First-principles data

Formula & Symmetry & Case & Method & Remark & Volume [Å³ per atom] & experiment \\
\hline
WFeO$_{4}$Cl & Pmmn, #59 & parallel magnetic moments & r2SCAN+rVV10 & - & 17 & - \\
epsilon-niobium(III) nitride & - & 1.5 GPa, relaxed from P63/mmc & vdW-DF2 & - & 12 & NbN (Fm-3m) at ambient pressure: volume = 10.47 Å³/atom (diffraction) \\
Sn$_{2}$AuPdLa & P4/nmm, #129 & under uniaxial strain of +0.75% in the [110] direction & PET-MAD-S 1.6 (machine-learned potential) & - & 23 & - \\
SnPt$_{2}$U & P6$_{3}$/mmc, #194 & +2.4% equibiaxial strain in (0001) & PET-OMat-S (machine-learned potential) & doubtful: it relaxed to a cell whose proportions differ from the given one's by over 8% & 23 & - \\
NbRb$_{2}$Br$_{2}$I$_{4}$ & C2/m, #12 & under uniaxial strain of +1.5% in the [100] direction & vdW-DF-cx & - & 37 & - \\
Al$_{6}$Au$_{5}$Ag$_{3}$ & Amm2, #38 & under 10 GPa & SevenNet-l3i5 (machine-learned potential) & - & 16 & - \\
Hf$_{3}$Si$_{4}$C$_{2}$Ge$_{5}$ & R3m, #160 & - & DFT-PBEsol & - & 18 & - \\
rhombohedral Lu6MoO12 & R-3 & - & DFT-PBEsol & - & 13 & - \\
InGeP & P3m1, #156 & -0.75% equibiaxial strain in (0001) & PBEsol+D3(BJ) & - & 24 & - \\
ordered GaP$_{0.5}$Sb$_{0.5}$ & P3m1, #156 & ordered P3m1 structure with 12% unlike-atom pairs & DFT (r2SCAN) & - & 24 & - \\
Ag$_{2}$KPCl$_{6}$ & R3, #146 & +3% equibiaxial strain in (0001) & MACE-MPA-0 (machine-learned potential) & - & 32 & - \\
GaHg$_{2}$AgTe$_{4}$ & I$\bar{4}$2m, #121 & -0.75% equibiaxial strain in (001) & PBEsol+D3(BJ) & - & 31 & - \\
C$_{2}$H$_{5}$N$_{11}$O$_{2}$ & P$\bar{1}$, #2 & - & r2SCAN+D3(BJ) & - & 10 & volume = 10.44 Å³/atom (153 K, diffraction) \\
scheelite-type zirconium orthogermanate & - & - & SevenNet-l3i5 (machine-learned potential) & - & 11 & volume = 10.41 Å³/atom (diffraction) \\
Ir$_{6}$MoNb & P$\bar{6}$m2, #187 & - & DFT-PBEsol & - & 14 & - \\
wurtz-kesterite ZnAg$_{2}$SiS$_{4}$ & - & under 1.5 GPa & DFT (r2SCAN) & - & 20 & - \\